PBEsol+SOC gives PdCoAuIn [Pmmm, no. 47] an electronic density of states near the Fermi level (within about 0.2 eV) of 1.041 states/eV per atom, a largest local magnetic moment (spin contribution) of 1.168 μB and a largest orbital moment magnitude on any atom of 0.093 μB. HSE06 predicts that Sc2Ti2CrAl3 [I-4m2] has an electronic density of states near the Fermi level (within about 0.2 eV) of 0.366 states/eV per atom. WC predicts that CoPd [Pm-3m] (on the lattice of CoNi) has an electronic density of states near the Fermi level (within about 0.2 eV) of 1.623 states/eV per atom, a mean Fermi velocity ⟨vF⟩ of 2.792 10⁵ m/s, a DOS spin polarization near EF of -49.83 % and a largest local magnetic moment (spin contribution) of 1.556 μB. When unstrained CoPd (alloy, Fm-3m) is measured, the ordered moment is 2 μB (for Co, neutron diffuse scattering). AM05 predicts that Fe2CoAl2Ga2 [Fmmm, no. 69] (ε_biax = -3% in the (001) plane) has an electronic density of states near the Fermi level (within about 0.2 eV) of 0.467 states/eV per atom. r²SCAN+D3(BJ) gives AuSe2Br6 [P-1] an electronic density of states near the Fermi level (within about 0.2 eV) of 0.340 states/eV per atom. PBEsol predicts that Ti2W2Co2NiPt [Cmmm, no. 65] has an electronic density of states near the Fermi level (within about 0.2 eV) of 0.933 states/eV per atom. PBEsol gives KSn2As2 [R-3m] an electronic density of states near the Fermi level (within about 0.2 eV) of 0.361 states/eV per atom. HSE06 predicts that BaPd2P2 [C2/m, no. 12] (P = 3 GPa) (remark: doubtful) has an electronic density of states near the Fermi level (within about 0.2 eV) of 0.324 states/eV per atom. LDA gives TaCo [P4/mmm, no. 123] (remark: not the ground state) an electronic density of states near the Fermi level (within about 0.2 eV) of 1.570 states/eV per atom, a mean Fermi velocity ⟨vF⟩ of 3.400 10⁵ m/s, a DOS spin polarization near EF of -7.80 % and a largest local magnetic moment (spin contribution) of 0.202 μB. r2SCAN predicts that Pb2Cr3As2O2 [I-4m2, no. 119] (ε_biax = -1% in the (001) plane) (remark: doubtful: it relaxed to a cell whose proportions differ from the given one's by over 8%) has an electronic density of states near the Fermi level (within about 0.2 eV) of 0.375 states/eV per atom, a DOS spin polarization near EF of 31.90 %, a largest local magnetic moment (spin contribution) of 3.493 μB, an energy relative to the unstrained structure of 1.567 meV atom⁻¹ and a mean in-plane stress σ∥ (positive = tensile) of -1.321 GPa. MS-B86bl gives Co5Cu4 [I4/mmm, no. 139] an electronic density of states near the Fermi level (within about 0.2 eV) of 0.572 states/eV per atom, a DOS spin polarization near EF of -52.79 % and a largest local magnetic moment (spin contribution) of 1.846 μB. PBEsol+SOC predicts that UFe5Si3 [P4/mmm, no. 123] (remark: doubtful) has an electronic density of states near the Fermi level (within about 0.2 eV) of 0.888 states/eV per atom, a largest local magnetic moment (spin contribution) of 2.295 μB and a largest orbital moment magnitude on any atom of 1.510 μB. HSE06 gives CdSn4S2Te3 [I4/mmm, no. 139] (constrained to the PbSn4S2Te3 lattice) an electronic density of states near the Fermi level (within about 0.2 eV) of 0.183 states/eV per atom. MVS predicts that Pd2Pt2Si [Cmmm] (on the lattice of Ni2Pd2Si) has an electronic density of states near the Fermi level (within about 0.2 eV) of 0.407 states/eV per atom. r²SCAN+rVV10 gives Nb2CoCu [I4/mmm, no. 139] an electronic density of states near the Fermi level (within about 0.2 eV) of 0.840 states/eV per atom. WC predicts that A15 V3Pt [Pm-3n, no. 223] has an electronic density of states near the Fermi level (within about 0.2 eV) of 1.464 states/eV per atom. r²SCAN+rVV10 gives SnPbAs2 [R3m, no. 160] ([11-20]–[1-100] shear strain: +3.6%) an electronic density of states near the Fermi level (within about 0.2 eV) of 0.421 states/eV per atom, a mean Fermi velocity ⟨vF⟩ of 7.832 10⁵ m/s, an energy relative to the unstrained structure of 3.263 meV atom⁻¹ and a shearing stress (τ) of 1.123 GPa. PBEsol gives Cu4In2Sn [R-3m, no. 166] (P = 6 GPa) an electronic density of states near the Fermi level (within about 0.2 eV) of 0.333 states/eV per atom. MS-B86bl predicts that LaAgSbF [P4/nmm, no. 129] (ε_[001] = -1%, uniaxial) has an electronic density of states near the Fermi level (within about 0.2 eV) of 0.032 states/eV per atom. AM05 gives Sr4CaZn [P4/mmm, no. 123] an electronic density of states near the Fermi level (within about 0.2 eV) of 0.925 states/eV per atom. vdW-DF-C09 gives Cd4Bi2O [I4/mmm, no. 139] an electronic density of states near the Fermi level (within about 0.2 eV) of 0.311 states/eV per atom. r2SCAN predicts that TaNb4Ru5 [P2/m, no. 10] (P = 2.5 GPa) has an electronic density of states near the Fermi level (within about 0.2 eV) of 0.621 states/eV per atom. PBEsol predicts that SrCaPt4Sb4 [P4mm, no. 99] (ε_biax = +4.5% in the (001) plane) (remark: doubtful) has an electronic density of states near the Fermi level (within about 0.2 eV) of 0.525 states/eV per atom and an energy relative to the unstrained structure of 22.61 meV atom⁻¹. r²SCAN-L gives MoCoSi [P4/nmm, no. 129] an electronic density of states near the Fermi level (within about 0.2 eV) of 0.620 states/eV per atom and a total energy with respect to the Pnma structure of 70.93 meV atom⁻¹.